| compound | space group | system | functional | remark | result | expt. |
|---|---|---|---|---|---|---|
| stishovite (silicon dioxide) | P4₂/mnm | (100)-oriented surface, 4.2 Å thick layer | HSEsol | - | computed smallest direct gap 6.607 eV | bulk SiO2 (P42/mnm): optical gap 8.75 eV (single crystal, 290 K, optical absorption threshold) |
| PtPBr | P3m1 | sheet, 1 layer | PBE+D3(BJ) | - | E_form -0.2 eV/atom | - |
| Au3In | Pmmn | (100) surface, 9.6 Å film | PBE+D3(BJ) | - | electron work function 4.8 eV | - |
| (001) cubic platinum dibismuthide surface | - | 10.1 Å thick layer | DFT-PBEsol | - | nearest-neighbor distance averaged over all atoms 2.723 Å; film thickness t from the outermost nuclear positions 8.189 Å; separation of the closest pair of atoms 2.710 Å | - |
| (11-20) CuPt-ordered InGaSb₂ surface | - | 9.1 Å thick layer | DFT-PBE | - | nearest-neighbor distance averaged over all atoms 2.731 Å; film thickness t from the outermost nuclear positions 7.741 Å; separation of the closest pair of atoms 2.677 Å | - |
| GaAl₄P₅ | Cm | neutral V_{P} (site 2 of 5), simulation box of 30 atoms | DFT (LDA) | doubtful | net μ_spin per cell 0.002 μB; maximum local spin moment 0.000 μB | - |
| (100) HgMg₂SeTe₂ surface | Imm2 | 6.7 Å thick layer | DFT-PBEsol | - | IP 5.4 eV | - |
| (001) CsGaS₂-mC16 surface | C2/c | 16.6 Å thick layer | DFT-PBE | - | IP 5.2 eV | - |
| (010) Ga₂AlP₂As surface | Imm2 | 3.9 Å thick layer | DFT-PBEsol | - | computed smallest direct gap 1.816 eV | - |
| ZnWO4 | P2/c | (010) surface, 11.4 Å film | HSE06@PBE | - | computed smallest direct gap 4.988 eV | - |
| SnGeO4 | P2/c | neutral O vacancy (next to 1 Ge and 2 Sn), 24-atom cell, from the pure elements | DFT (LDA) | doubtful: it includes the strain energy of another functional's geometry | energy of formation 4.4 eV | - |
| VCoSi | - | (110)-oriented film, roughly 12 angstroms thick, using the ordered phase's crystallographic axes, outermost silicon atoms replaced by titanium | DFT (LDA) | - | density of states N(E) averaged over approximately E_F ± 0.2 eV 0.547 states/eV per atom; maximum local spin moment 0.000 μB | - |
| CdCuAl₄O₈ | F-43m | - | DFT-PBE | - | E_form -2.3 eV/atom | - |
| (0001) quartz-type germanium oxide surface | - | 7.6 Å thick layer | DFT-PBEsol | - | surface energy per unit area 0.9 J m⁻² | - |
| TiWMoNi | F-43m | - | DFT-PBE | - | lattice parameter along the a axis 6.183 Å; density ρ 10.86 g/cm³; nearest-neighbor distance averaged over all atoms 2.677 Å; separation of the closest pair of atoms 2.677 Å | - |
| (11-20) Cd₂ZnTe₃ surface | P3m1 | 4.5 Å thick layer | DFT-PBEsol | - | surface energy per unit area 0.2 J m⁻² | - |
| (100) TaNbAsP surface | Imm2 | 6.7 Å thick layer | DFT-PBE | doubtful: it includes the strain energy of another functional's geometry | surface energy per unit area 2.3 J m⁻² | - |
| Sb₄SeTe₅ | P-1 | neutral V_{Sb} (next to 2 Se and 4 Te), 30-atom supercell, referenced to the pure elements | PET-OMat-S+D3(BJ) (machine-learned potential) | - | energy of formation 1.4 eV | - |
| Pb2SO | - | sheet | DFT-PBE | - | IP 4.1 eV | - |
| LiNbO2 | P63/mmc | (11-20) surface, 5.8 Å film | DFT-PBEsol | - | nearest-neighbor distance averaged over all atoms 1.963 Å; film thickness t from the outermost nuclear positions 4.253 Å; separation of the closest pair of atoms 1.945 Å | - |
| TiZrO4 | P21/c | - | DFT (r2SCAN) | - | computed E_g 2.5 eV | TiZrO4 (alloy, Pbcn): band gap 3.65 eV (diffuse reflectance at room temperature) |
| lithium orthothiophosphate | I-42m | - | DFT (LDA) | - | average high-frequency dielectric constant 4.508; polarization-averaged long-wavelength refractive index 2.123; birefringence (n_e − n_o) 0.059 | - |
| PtPdSi₂ | P4mm | Al_{Si} (next to 4 Pd and 2 Pt), substituted fraction x = 1/16 | DFT (r2SCAN) | - | density of states N(E) averaged over approximately E_F ± 0.4 eV 0.172 states/eV per atom | - |
| Hf2ZrC3 | P2/m | B substituting for C (site 1 of 4), 8.33% B | DFT-PBEsol | - | density of states N(E) averaged over approximately E_F ± 0.4 eV 0.178 states/eV per atom | - |
| (111) CuAl₃ surface | Pm-3m | 4.5 Å thick layer | WC | doubtful | density of states N(E) averaged over approximately E_F ± 0.2 eV 0.672 states/eV per atom | - |
| NiPd | R-3m | - | DFT-PBEsol | - | magnetization M 0.5 μ_B/atom | - |
| Ge₂SSe | Pmc2₁ | nanosheet, 1-layer-thick film | rev-vdW-DF2 | - | cleavage energy E_cl 0.5 J m⁻² | - |
| InGaAlSb3 | P3m1 | (11-20) surface, 8.9 Å film | DFT-PBEsol | - | nearest-neighbor distance averaged over all atoms 2.680 Å; film thickness t from the outermost nuclear positions 7.649 Å; separation of the closest pair of atoms 2.630 Å | - |
| SnPtSe4 | P2/m | sheet, 1 layer | r2SCAN+SOC | - | IP 5.8 eV | - |
| BaIrAgIn₂ | I4mm | Zn_{Ag}, substituted fraction x = 1/5 | DFT-PBEsol | - | lattice parameter along the a axis 4.542 Å; c-axis length 11.77 Å; average distance from the impurity site to the 5 nearest atoms 2.834 Å; ΔV_atom/V_atom -0.403 % | - |
| ZnTa₃Ga | Cmmm | - | PET-OMat-S (machine-learned potential) | - | volume 17 Å³/atom | - |
| ScInN₂ | Pmn2₁ | C_{N} (next to 1 In and 3 Sc), substituted fraction x = 1/16 | AM05 | doubtful: it includes the strain energy of another functional's geometry | substitution energy E_sub 4.6 eV | - |